Computed values

HSE06@PBE run on octalithium plumbate [R-3], (11-20) in-plane biaxial strain of -1% finished: computed energy band gap = 4.11 eV
DFT-PBEsol run on Sn3Se4S2, two-dimensional (2D) nanosheet, ΔL/L0 = +2% along the in-plane direction orthogonal to a shortest lattice vector, other dimensions clamped finished: computed energy band gap = 0.90 eV
HSE06@PBE run on ordered Ge0.5Si0.5O2 [Cmmm], [100] axis strained uniaxially by -2% finished: computed energy band gap = 5.16 eV
DFT-PBEsol run on Fe2PtNi [Pmm2], -1% biaxial strain in the (010) plane finished: computed energy band gap = 0.00 eV
DFT-PBEsol run on La2CoO4 [Cmmm] (remark: not the ground state; doubtful) finished: computed energy band gap = 0.00 eV
DFT-PBE run on ordered Si0.25Ge0.75 [P-4m2], (001) in-plane biaxial strain of +3.6% finished: computed energy band gap = 0.00 eV
PW91 run on ordered Li0.8Na0.2F [I4/mmm] finished: computed energy band gap = 8.00 eV
DFT-PBEsol run on MnCoPt4Al2 [R-3m] finished: computed energy band gap = 0.00 eV
DFT-r2SCAN run on Nb2MoN3 [P-6m2], [1-100] axis strained uniaxially by -1.5% finished: computed energy band gap = 0.00 eV
HSE06@PBE run on GaAl3B2N6 [P3m1] finished: computed energy band gap = 4.88 eV
PBE+D3(BJ) run on AlB2As3 [P-6m2], P = 6 GPa finished: computed energy band gap = 0.00 eV
PW91 run on Ga2AlN3 [P3m1], P = 9 GPa finished: computed energy band gap = 2.79 eV [experimental value: Ga2AlN3 (alloy, P63mc): band gap 4.09 eV (film, photoluminescence peak)]
GW (G0W0@PBE) run on LiSbO2 [P4mm], -1.6% uniaxial strain along [110] finished: computed energy band gap = 2.56 eV
PBE+D3(BJ) run on InGa3O6 [Cm], +1.5% uniaxial strain along [010] finished: computed energy band gap = 1.53 eV [experimental value: In0.5Ga1.5O3 (alloy, monoclinic beta-Ga2O3 type (dominant), C2/m): band gap 4.55 eV (film)]
vdW-DF2 run on Ti2TaNb2N5 [C2/m], (010) in-plane biaxial strain of +1% finished: computed energy band gap = 0.00 eV
DFT-PBE run on ordered CoGe0.5Si0.5 [P21], (001) in-plane biaxial strain of +2% finished: computed energy band gap = 0.00 eV
DFT-r2SCAN run on WMo3SSe7, two-dimensional (2D) nanosheet, ε_biax = -2% in plane finished: computed energy band gap = 1.70 eV
DFT (LDA) run on Hf2ZrS5Te [P3m1], (0001) in-plane biaxial strain of +2.4% finished: computed energy band gap = 0.00 eV
RPBE run on beta-SrSi2 [I41/amd], +1.5% biaxial strain in the (110) plane finished: computed energy band gap = 0.00 eV [experimental value: unstrained SrSi2 (SrSi2 type, P4332): band gap 0.04 eV (thermal gap from carrier density at 180-300 K, Hall carrier density)]
HSEsol run on LaY2ScO6 [P3m1] finished: computed energy band gap = 5.12 eV
HSE06@PBE run on indium(II) sulfide, two-dimensional (2D) nanosheet finished: computed energy band gap = 2.41 eV
PBEsol0 run on cubic rubidium manganese trifluoride (remark: not the ground state) finished: computed energy band gap = 4.80 eV
SCAN run on β-antimony(III,V) oxide finished: computed energy band gap = 2.61 eV [experimental value: SbO2 (phase not stated): optical gap 2.95 eV (UV spectroscopy)]
revPBE run on Sr2MnVO6 [P4/mmm] finished: computed energy band gap = 0.00 eV